DFT results

According to HSE06 hybrid DFT, the (10-10) facet of Ti5Ru [P6_3/mmc, hexagonal] (4.7 Å thick) has a computed Eg of 0.00 eV.
According to HSE06 hybrid DFT, the (001) facet of CsAu2F7 [C2/c, monoclinic] (9.4 Å thick) has a computed Eg of 4.15 eV.
According to HSE06 hybrid DFT, the (110) facet of Mg2TaN3 [C2/c, monoclinic] (9.9 Å thick) has a computed Eg of 2.99 eV.
According to HSE06 hybrid DFT, the (001) facet of FrSnTe3 [P-1, triclinic] (7.1 Å thick) has a computed Eg of 0.72 eV.
In experiments on Ga0.75Al0.25N (alloy, amorphous), the optical gap is 4.1 eV (film, from transmission cutoff near 300 nm, UV-visible transmission). At the HSEsol+SOC level, ordered Ga0.75Al0.25N [R3m, rhombohedral] shows a computed Eg of 3.39 eV.
At the HSE12s level, the (101) facet of Ta3B2 [P4/mbm, tetragonal] (7.2 Å thick) shows a computed Eg of 0.00 eV.
According to r2SCAN+rVV10, the (010) surface of InGaNAs [Cm] (7.4 Å film) has a computed Eg of 0.26 eV.
At the HISS level, the (101) facet of Zr4CoAg [P4/mcc, tetragonal] (4.1 Å thick) shows a computed Eg of 0.00 eV.
At the HISS level, the (0001) facet of Ag3Ga2 [R-3, rhombohedral] (10.7 Å thick) shows a computed Eg of 0.00 eV.
According to r2SCAN meta-GGA, the (11-20) facet of KZnSb [P-6m2, hexagonal] (4.5 Å thick) has a computed Eg of 1.14 eV.
At the r2SCAN meta-GGA level, a (11-20)-oriented film of InGa4Bi (roughly 7 Å in thickness, outermost Ga sites occupied by Zn) shows a computed Eg of 0.00 eV.
As measured, bulk PbSe0.5Te0.5 (alloy, Fm-3m) has a band gap of 0.3 eV (300 K, optical gap). At the r2SCAN meta-GGA level, the (110) surface of Pb2SeTe [Pmn21] (12.6 Å film) (remark: doubtful: the cells may differ in a second way, such as a distortion that only some of them made, so their differences needn't come from the stated change) shows a computed Eg of 0.81 eV.
At the HSE06 hybrid DFT level, the (001) surface of In2VO5 [Cmcm] (15.4 Å film) shows a computed Eg of 2.08 eV.
Experiment gives bulk K2CdSnS4 (monoclinic) a band gap of 2.2 eV. According to r2SCAN meta-GGA, the (100) facet of K2CdSnS4 [I-4, tetragonal] (14.5 Å thick) has a computed Eg of 2.27 eV.
According to HSE12, the (11-20) facet of La2PtAl [R3m, rhombohedral] (11.3 Å thick) has a computed Eg of 0.00 eV.
According to PBEsol+DMFT, a (010) film of Nb3Pd (about 9 Å thick ({110} on the underlying cubic axes)) has a computed Eg of 0.00 eV.